DFT results

With evGW0@r2SCAN, we obtain for SrC2N2Se2 (C2/c) (fixed CaC2N2Se2 cell) a calculated min. direct gap of 5.757 eV.

With PBEsol on HSE06 bands+SOC, we obtain for Hf2N2O (I4/mmm) a direction-averaged μe at 300 K of 182.0 cm²/(V s), a 300 K electron mobility parallel to the basal plane of 271.8 cm²/(V s), a 300 K electron mobility along the crystallographic c-axis of 2.456 cm²/(V s), a hole mobility μh at 300 K (averaged over directions) of 74.85 cm²/(V s), a hole drift mobility μp (⊥ c, T = 300 K) of 112.1 cm²/(V s) and a hole drift mobility μp (∥ c, T = 300 K) of 0.388 cm²/(V s).

With SevenNet-0 (machine-learned potential), we obtain for hcp Ag (P63/mmc) a volume per atom of 18.1 A^3/atom. When it is measured, the volume is 17.81 Å³/atom (diffraction).

Calculations on CaPdNiP2 (I-4m2) (+3.6% uniaxial strain along [001], other dimensions held) with rSCAN yield a calculated Eg of 0.00 eV.

With r2SCAN meta-GGA, we obtain for HfTiTaPd (P4mm) a ρ of 12.09 g/cc, an average nearest-neighbor distance ⟨dNN⟩ of 2.809 Å, a lattice parameter a of 3.230 Å, a lattice constant c of 6.762 Å and a mean bond length between the Ta site and its 14 nearest neighbours of 3.042 Å.

Calculations on SnGe2STe2 (P3m1) (under 1 GPa) with PET-OMAD-S (machine-learned potential) yield a volume per atom of 24.8 A^3/atom.

With GGA-PBEsol, we obtain for AgZnPO4 (I-4) a volume per atom of 14.0 A^3/atom. In the lab, AgZnPO4 (P21/c) shows a volume of 14.08 Å³/atom (296 K, diffraction).

Calculations on GaAl4Sb5 (I-4m2) with r2SCAN meta-GGA (remark: without LO-TO splitting) yield a highest optical phonon frequency at Γ of 341 cm^-1.

With DFT-LDA, we obtain for Zn3V2O8 (P-1) (under 5 GPa) a volume per atom of 10.8 A^3/atom.

Calculations on FrRuF6 (R-3) with r2SCAN meta-GGA (remark: doubtful) yield an electron effective mass m* of 6.14 mₑ.

Calculations on BaHfAs2 (R-3m) with SevenNet-0 (machine-learned potential) yield a C44 of 31.07 GPa, a polycrystalline Poisson's ratio ν (Hill average) of 0.323, a longitudinal acoustic velocity (polycrystalline average) of 3.541 km/s, a polycrystalline shear wave velocity of 1.810 km/s and an elastic Debye temperature θD of 200.5 K.

With GGA-PBEsol, we obtain for GaAl4P4Sb (R3m) (remark: doubtful: the gap is so narrow that the bands may be crossed or inverted) a calculated min. direct gap of 0.230 eV.

Calculations on PtAg3 (Pm-3m) with HSE06 hybrid DFT yield a volume per atom of 16.8 A^3/atom.

Calculations on L12 Pt3In with GGA-PBEsol yield a lowest q = 0 optical phonon frequency ν_opt (minus sign if imaginary) of 103.2 cm^-1.

With MS-PBEl, we obtain for NbWAl (Imma) a DOS within ~0.2 eV of EF of 0.639 states/eV per atom.

Calculations on Zn4STe3 (Amm2) with HSE06 hybrid DFT yield a lowest q = 0 optical phonon frequency ν_opt (minus sign if imaginary) of 45.71 cm^-1.